Simulation summary

## triclinic NbI5 (space group P-1), using the r2SCAN-rVV10 relaxed structure
DD-r2SCANH with spin-orbit coupling results
calculated least direct gap: 1.27 eV

## spinel ZnGa2O4 (space group Fd-3m)
SCAN results
isotropic shear modulus: 88.3 GPa
isotropic Young's modulus: 231 GPa
isotropic Poisson's ratio: 0.309
elastic constant C11: 273 GPa
elastic constant C12: 167 GPa
elastic constant C13: 167 GPa
experiment: Young's modulus 227 GPa (polycrystal)

## orthorhombic CsGeB3O7 (space group Pna2_1), structure relaxed at the r²SCAN level
G0W0 from r2SCAN results
calculated band gap: 8.32 eV
experiment: band gap 5.76 eV

## monoclinic Cs2SnP2Se6 (space group P2_1/c)
r2SCAN+rVV10, corrected for spin-orbit coupling results
energy of formation: -0.72 eV/atom

## Ba5Ta4O15 (space group P-3m1)
PBE+D3 results
electronic permittivity: 4.74

## Si
PET-OMat, harmonic, on a structure that the potential relaxed and DFT didn't results
remark: without LO-TO splitting
top optical phonon: 506 cm-1
experiment: highest zone-centre phonon 520 cm⁻¹ (Raman scattering)

## tetragonal Fe2As (space group P4/nmm)
vdW-DF-cx results
volume: 12.3 Å³/atom
experiment: volume 13.10 Å³/atom (diffraction)

## aragonite CaCO3
RPBE results
lattice constant a: 5.985 Å
lattice constant b: 5.076 Å
lattice constant c: 8.136 Å
experiment: a = 5.739, b = 4.962, c = 7.971 Å (diffraction, on the paper's own axes)